Simulation summary

| Compound | Symmetry | System | Theory | Remark | Result | experiment |
|---|---|---|---|---|---|---|
| Cl$_5$K$_3$Rb$_2$ | C2/m | - | GGA-PBEsol | doubtful | hole effective mass m$_h$* harmonically averaged over directions 1.350 m0 | - |
| HfZr3O8 | Pmm2 | - | r2SCAN+D3(BJ) | doubtful: it includes the strain energy of another functional's geometry | formation energy from the elements -3.77 eV per atom | - |
| Heusler GaLiPd$_2$ | - | - | r²SCAN | - | V/N 13.6 Å3/atom | - |
| Ag$_6$SiZn | Pmm2 | under biaxial strain of +0.75% in the (001) plane | GGA-PBE | - | V/N 17.2 Å3/atom | - |
| In2ClI | Amm2 | -0.75% uniaxial strain along [010] | rev-vdW-DF2 | - | hole effective mass m$_h$* harmonically averaged over directions 0.327 m0; E(ε) − E(0) 0.090 meV per atom; uniaxial stress (+ tensile, − compressive) -0.097 GPa | - |
| rock-salt ZnO | Fm-3m | - | PBEsol+D3 | - | V/N 9.4 Å3/atom | ZnO (P63mc): volume = 11.90 Å³/atom (293 K, diffraction) |
| ReMo2WS8 | Pmm2 | +1.5% uniaxial deformation along [001], cell otherwise fixed | PBE+D3(BJ) | - | average nearest-neighbour interatomic distance 2.396 Å; shortest W–neighbor distance in the first coordination shell 2.405 Å; largest W–ligand distance in the first coordination shell 2.411 Å | - |
| cubic double perovskite strontium chromium rhenium oxide | - | - | GGA-PBE | doubtful | lattice constant a 7.870 Å; ρ 6.941 g/cm^3; average nearest-neighbour interatomic distance 2.128 Å; shortest O–neighbor distance in the first coordination shell 1.963 Å; largest O–ligand distance in the first coordination shell 1.972 Å | a = 7.815 Å (powder, X-ray diffraction) |
| Mg$_3$O$_7$Zn$_4$ | Imm2 | [010], [100] shear strain component = +2.25% | GGA-PBEsol | - | average electron effective mass 0.25 m0 | - |
| Al$_3$In$_3$N$_5$P | P3m1 | under biaxial strain of +2.4% in the (0001) plane | LDA | - | density of states within about 0.4 eV of the Fermi energy 0.081 states/eV per atom | - |
| NbWS2Se2 | P-6m2 | - | r²SCAN | - | density of states within about 0.2 eV of the Fermi energy 0.431 states/eV per atom | - |
| RbSn2P3O12 | R-3 | +1.6% uniaxial strain along [0001] | r²SCAN | - | E(ε) − E(0) 1.323 meV per atom; uniaxial stress (+ tensile, − compressive) 2.137 GPa | - |
| CoNi2Ge6 | I4/mmm | -0.5% biaxial strain in the (001) plane | MACE-MPA-0 (machine-learned potential) | - | V/N 15.7 Å3/atom | - |
| A7 antimony | - | - | GGA-PBE | - | ρ 6.363 g/cm^3; average nearest-neighbour interatomic distance 2.954 Å; lattice constant a 4.379 Å; c-axis length 11.48 Å; Sb-site bond length averaged over the 3 nearest neighbours 2.954 Å | density = 6.68 g/cm³ (alpha (grey), rhombohedral, 298 K), a = 4.3, c = 11.24 Å (A7, hexagonal axes) |
| ZrWN2 | P-6m2 | - | GGA-PBEsol | - | ρ 11.53 g/cm^3; average nearest-neighbour interatomic distance 2.192 Å; lattice constant a 2.926 Å; c-axis length 5.887 Å; W-site bond length averaged over the 6 nearest neighbours 2.140 Å | - |
| B2 ruthenium aluminide | Pm$\bar{3}$m | under biaxial strain of -2% in the (001) plane | r2SCAN+rVV10 | - | computed electronic band gap 0.00 eV | unstrained RuAl (Pm-3m): band gap = 0 eV (metallic, no gap) |
| scandium tantalate (ScTaO$_4$) | Cmc2$_1$ | uniaxial [010] strain of +1.5% | r²SCAN | - | V/N 12.8 Å3/atom | - |
| AsMn$_3$P$_2$Pd$_3$ | P$\bar{6}$2m | - | optB88-vdW | doubtful: it includes the strain energy of another functional's geometry | formation energy from the elements -0.24 eV per atom | - |
| LiHNb2O6 | R3 | - | GGA-PBE | - | hole effective mass m$_h$* harmonically averaged over directions 1.823 m0 | - |
| Mg6VMn6 | C222 | - | GGA-PBE | - | formation energy from the elements 0.37 eV per atom | - |
| N$_2$SnSr | P4/nmm | - | GGA-PBEsol | - | computed electronic band gap 0.44 eV | - |
| MgO$_2$Zn | Fmm2 | - | GGA-PBEsol | - | formation energy from the elements -2.09 eV per atom | - |
| C$_7$Eu$_2$GdV | Cmcm | - | PBE+U | - | formation energy from the elements 0.17 eV per atom | - |
| Mo$_2$Se$_3$Te | P3m1 | uniaxial [11$\bar{2}$0] strain of -0.5% | PBE+D3(BJ) | - | lattice constant a 3.329 Å; c-axis length 12.98 Å; ρ 7.438 g/cm^3; average nearest-neighbour interatomic distance 2.559 Å; shortest Te–neighbor distance in the first coordination shell 2.701 Å; largest Te–ligand distance in the first coordination shell 2.704 Å | - |